Computed values

At the r²SCAN level, Ga2SiGeO6 (P31m, No. 157) (at 12 GPa) shows a hole effective mass (harmonic mean over directions) of 0.947 mₑ.
According to GGA-PBEsol, LiNbO3-type ZnSnO3 (R3c) (+1.5% biaxial strain in the (11-20) plane) has an electron band mass of 0.18 mₑ.
According to HSE, Hg2Cd2SeTe3 (P3m1, No. 156) has a calculated min. direct gap of 0.221 eV.
At the r2SCAN+D3(BJ) level, C5H7N11O6 (P-1, No. 2) (at 3 GPa) shows a volume of 9 Å^3/atom. When C5H7N11O6 (P-1) at ambient pressure is measured, the volume is 9.97 Å³/atom (150 K, diffraction).